First-principles data

Q: What does r²SCAN+SOC give for ordered Zr0.5Ti0.5Si2 [C2/m]?
A: The computed energy band gap is 0.00 eV.

Task: estimate the HSE12 result for BaCaNiSbO6 [F-43m] (remark: doubtful: the cell and its end members may not have kept one structure).
Answer: mixing enthalpy with respect to Fm-3m Ba2NiSbO6 and Fm-3m Ca2NiSbO6 20.69 meV per atom

Experiment gives unstrained CaO (Fm-3m) a smallest direct gap of 7.08 eV (assigned to Γ though others put the least direct gap at X, at an unstated temperature).
Task: estimate the DD-RSH-CAM result for rock-salt CaO (under uniaxial strain of -1.5% in the [110] direction).
Answer: computed Eg (direct) 7.374 eV

Task: estimate the DFT-r2SCAN result for Bi2SnTe [I-42d] (remark: doubtful: two programs disagree under PBEsol).
Answer: lattice parameter a 6.555 Å

Q: What does DFT-r2SCAN give for Ga2S2Te [I41md]?
A: The atomic volume is 26.1 Å^3/atom.

Task: estimate the GFN1-xTB (tight binding) result for 2H-WSe2 (+1.5% (0001) biaxial strain).
Answer: frequency of the lowest Γ-point optical mode (negative values denote imaginary frequencies) 21.50 cm-1

Q: What does DFT-HSE06 give for EuIr3B2 [P6/mmm]?
A: The atomic volume is 13.5 Å^3/atom.

Task: estimate the OFR2 result for TaW4 [R-3m].
Answer: atomic volume 16.1 Å^3/atom

In experiments on unstrained RuGe (B20 cubic, P213), the band gap is 0.15 eV (ceramic, electrical resistivity).
Task: estimate the DFT-HSE06 result for B20 RuGe [P213] (uniaxial ε_[110] = +1%, ε⊥ = 0).
Answer: computed Eg (direct) 0.713 eV

Q: What does PBEsol+DMFT give for K2PdS2 [Immm]?
A: The largest long-lived d-shell local moment in the paramagnetic state is 0.022 μB and the maximum equal-time d-shell moment is 0.788 μB.

Q: What does PET-OMat-S (machine-learned potential) give for ZrV3C4 [Pmm2] (on the lattice of TiV3C4)?
A: The frequency of the lowest Γ-point optical mode (negative values denote imaginary frequencies) is 106.5 cm-1.

Q: What does AM05 give for NiAs-type MgTe (+3% (11-20) biaxial strain) (remark: without LO-TO splitting)?
A: The top zone-centre optical mode is 289 cm-1.